r²SCAN0 predicts that cubic calcium hexafluoroplumbate (space group Fm-3m) has an atomic volume of 19.7 Å³ per atom.
r²SCAN+rVV10 gives tetragonal Co5Se4I2 (space group P-4m2) an atomic volume of 24.2 Å³ per atom.
r²SCAN+U gives LiNiMnO4 (space group Imma) an atomic volume of 9.6 Å³ per atom.
r²SCAN+rVV10 gives tetragonal MnAl2Te4 (space group I-4) an atomic volume of 31.5 Å³ per atom.
r²SCAN+rVV10 gives rhombohedral CsRb2Au3Bi2 (space group R-3m) an atomic volume of 33.9 Å³ per atom.
r²SCAN+rVV10 gives Rb4C12(CN2) (space group P2/m) an atomic volume of 15.7 Å³ per atom.
r²SCAN+U predicts that monoclinic Li2FeCrO4 (space group C2/m) has an atomic volume of 8.9 Å³ per atom.
r²SCAN+rVV10 predicts that orthorhombic CsCuCdSe2 (space group Cccm) has an atomic volume of 26.6 Å³ per atom.
r2SCAN gives hexagonal LaPt2Au3 (space group P6/mmm) (ISPIN = 1) an atomic volume of 20.0 Å³ per atom.
r2SCAN gives cubic YbNiH3 (space group Pm-3m) an atomic volume of 8.5 Å³ per atom.
r2SCAN gives rhombohedral Na2Ge3O6 (space group R-3) an atomic volume of 11.8 Å³ per atom.
r²SCAN+rVV10 gives MoBrF2 (space group C2/m) an atomic volume of 18.7 Å³ per atom.
Experimentally, UMo13P9 (P-6m2) has a volume of 14.57 Å³/atom (diffraction). r2SCAN gives hexagonal UMo13P9 (space group P-6m2) an atomic volume of 14.6 Å³ per atom.
HSE06 gives cubic LiSiB (space group F-43m) an atomic volume of 11.0 Å³ per atom.
r2SCAN gives tetragonal Co2Ni3Zn5 (space group P4/mmm) an atomic volume of 11.8 Å³ per atom.
r2SCAN predicts that hexagonal VMnSb (space group P-62m) has an atomic volume of 18.8 Å³ per atom.